DFT results

Q: What does Boltzmann equation in PET-MAD, on a structure that the potential relaxed and DFT didn't give for LuScAl2O6 (R3) (temperature: 300, grain: 20)?
A: The off-diagonal fraction κOD/κL at room temperature (phonon Boltzmann transport, MLFF) is 6 %, the 4-phonon scattering normalised by total scattering for heat-transporting modes at room temperature (phonon Boltzmann equation, MLFF) is 3 %, the phonon MFP at 50% of cumulative κL at room temperature from the Boltzmann transport equation with an MLIP is 92.8 nm and the direction-averaged κL for 20 nm grains at room temperature from the phonon BTE with an MLIP is 2.79 W m⁻¹ K⁻¹.

Q: What does r²SCAN+rVV10 give for Sn6CdBa4 (#187)?
A: The magnetization M is 0.00 μ_B/atom.

Q: What does Boltzmann equation in r²SCAN give for PbNiTh (#216) (temperature: 300)?
A: The orientationally averaged κ_lat at room temperature from r2SCAN is 10.08 W m⁻¹ K⁻¹.

Task: estimate the r²SCAN, from the Fermi surface result for L21 MnRu2Ge.
Answer: average Drude plasma frequency 3.77 eV

In the lab, AgCsCl2 (Cmcm) shows an optical gap of 4.17 eV (powder, UV-vis spectrum).
Q: What does HSE give for AgCsCl2 (#129)?
A: The theoretical band gap is 3.69 eV.

Task: estimate the rev-vdW-DF2 result for Ta2WTe6 (P3m1).
Answer: magnetization M 0.00 μ_B/atom

Q: What does r²SCAN give for RuScSb (#166)?
A: The density is 7.19 g/cm3, the E_compound − E_competing phases is 183 meV/atom and the density of states at the Fermi energy is 1.05 per eV per atom.

Q: What does r²SCAN give for AlInPt (#129)?
A: The atomic volume is 19.4 A^3/atom.